Simulation summary

DFT (LDA) gives ordered Hf0.25Ti0.75Si0.5Ge0.5 (Pm) an average DOS within approximately ±0.2 eV of the Fermi level of 0.291 states/eV per atom.

DFT-PBE gives ordered Ga0.2Al0.8P0.6As0.4 (Imm2) (+3% (001) biaxial strain, out-of-plane dimension fixed) a hole eff. mass (directional harmonic avg.) of 0.244 m_e, an elastic strain energy of 19.42 meV atom⁻¹ and a mean in-plane stress σ∥ (positive = tensile) of 4.498 GPa.

PBE+D3(BJ) predicts that ordered Ga0.5Al0.5BN2 (P-6m2) (external pressure of 2 GPa) has an a-axis lattice constant of 2.903 angstrom, a c of 11.76 angstrom, a volumetric mass density of 3.374 g/cm³, a mean nearest-neighbour distance of 1.676 angstrom, a shortest bond length from Al to its first coordination sphere of 1.676 angstrom and a d_max from Al to its first coordination shell of 1.676 angstrom.

DFT-PBEsol gives ordered AgTa0.5Nb0.5O3 (R-3) an elastic Debye temperature θD of 423.7 K.

DFT-PBE gives ordered NiGe0.5Si0.5 (Pmc2_1) (+2.4% (001) biaxial strain, out-of-plane dimension fixed) an average DOS within approximately ±0.2 eV of the Fermi level of 0.313 states/eV per atom.

DFT-PBE predicts that Fe2Ta (P6_3/mmc) has a volumetric mass density of 12.51 g/cm³, a mean nearest-neighbour distance of 2.519 angstrom, an a-axis lattice constant of 4.783 angstrom, a c of 7.842 angstrom and a ⟨dNN⟩ (Ta site, 16-fold coordination) of 2.838 angstrom. Experimentally, it has a = 4.8, c = 7.84 Å (MgZn2 type (C14)).

PBE+D3(BJ) predicts that ordered Hf0.5Zr0.5Se2 (C2/m) has a mean atomic volume of 24.3 A^3/atom.

vdW-DF-cx predicts that MnS (R-3m) has a net spin moment of 0.00 μB/atom.

PET-MAD-S 1.6 (machine-learned potential) gives CaHgI3 (R3c) a K0 of 21 GPa.

r²SCAN+D3(BJ) gives BiGaSe2Te (P3m1) a mean atomic volume of 27.0 A^3/atom.

DFT-PBE gives MgScAlO4 (Aem2) (external pressure of 6 GPa) a volumetric mass density of 3.472 g/cm³, a mean nearest-neighbour distance of 1.869 angstrom and a ⟨dNN⟩ (Al site, 4-fold coordination) of 1.796 angstrom.

DFT-PBE gives Hf2CN (C2/m) (-1% [100] uniaxial strain) an average DOS within approximately ±0.4 eV of the Fermi level of 0.199 states/eV per atom.

DFT-PBEsol gives γ-HMnO2 (P21/c) (+2.25% shear strain between [100] and [010]) a net spin moment of 0.00 μB/atom.

PBE+U predicts that ScCu2InO4 (C2/m) has a mean atomic volume of 13.9 A^3/atom.

HSE06@PBE predicts that Ba3SrTa2O9 (P6_3/mmc) has a calculated E_gap of 5.69 eV.

DFT-HSE06 predicts that Be3ZnS2Se2 (P3m1) has a calculated E_gap of 4.10 eV.

optB88-vdW predicts that a nanosheet of NbSe2 (uniaxial strain εyy = +1.5%, y in-plane and ⊥ shortest lattice vector) has a vacuum work function of 5.71 eV.

DFT-PBEsol gives ordered Ga0.5Al0.5Sb (P3m1) a mean atomic volume of 29.0 A^3/atom.

rev-vdW-DF2 gives VReS3Se (P3m1) a net spin moment of 0.13 μB/atom.

DFT (LDA) gives Ti3Ir3GeSi2 (P-62m) (on the lattice of Ti3Co3GeSi2) a mean nearest-neighbour distance of 2.357 angstrom and a ⟨dNN⟩ (Ir site, 12-fold coordination) of 2.612 angstrom.

SevenNet-0 (machine-learned potential) predicts that PtNiCo3 (P3m1) has an isotropic shear modulus μ (Hill approximation) of 29.28 GPa, a VRH Young's modulus of 83.33 GPa, a stiffness matrix element C11 of 224.5 GPa, a stiffness matrix element C12 of 174.8 GPa, a stiffness matrix element C13 of 118.2 GPa and a stiffness matrix element C33 of 360.0 GPa.

HSEsol gives Cu2SBr2 (Pmmm) a calculated E_gap of 0.00 eV.

PBE+U gives BaMnF5 (P212121) a ΔHf of -3.45 eV/atom.

DFT-PBE gives TiMoSi4 (Amm2) (under biaxial strain of +3% in the (001) plane) a d_max from Mo to its first coordination shell of 2.865 angstrom and a perpendicular strain ε⊥ along the (001) normal of -4.352 %.

SevenNet-l3i5 (machine-learned potential) predicts that CdS (P63mc) (on the lattice of CdSe) (remark: without LO-TO splitting) has a maximum zone-center phonon frequency (no LO-TO splitting) of 234 1/cm. As measured, CdS (F-43m) has a highest zone-centre phonon of 246 cm⁻¹ (film, 4.1 nm, 100 K, in situ resonant Raman).

GFN1-xTB (tight binding) gives ordered PbSe0.25Te0.75 (R-3m) (-3% [11-20] uniaxial strain) a mean atomic volume of 28.8 A^3/atom.

rev-vdW-DF2 gives Pd3Ag3Sn2 (P4mm) (external pressure of 10 GPa) an average DOS within approximately ±0.2 eV of the Fermi level of 0.357 states/eV per atom.

DFT-PBEsol gives CuIn4 (C2/m) (external pressure of 3 GPa) an average DOS within approximately ±0.2 eV of the Fermi level of 0.421 states/eV per atom.

SevenNet-0 (machine-learned potential) predicts that a sheet of BO2N (+1% uniaxial strain in its plane, at right angles to a shortest lattice vector, other dimensions held) (remark: without LO-TO splitting) has a maximum zone-center phonon frequency (no LO-TO splitting) of 1039 1/cm.

PBE+D3(BJ) predicts that CuAu-ordered Ga0.5Al0.5N has a conduction-band effective mass of 0.25 m_e.

DFT-PBE gives La3Sn (Pm-3m) an a-axis lattice constant of 5.050 angstrom, a volumetric mass density of 6.905 g/cm³ and a mean nearest-neighbour distance of 3.571 angstrom. In the lab, it shows a = 5.125 Å (diffraction).

rev-vdW-DF2 predicts that IrCo7 (Fmmm) has a calculated E_gap of 0.00 eV.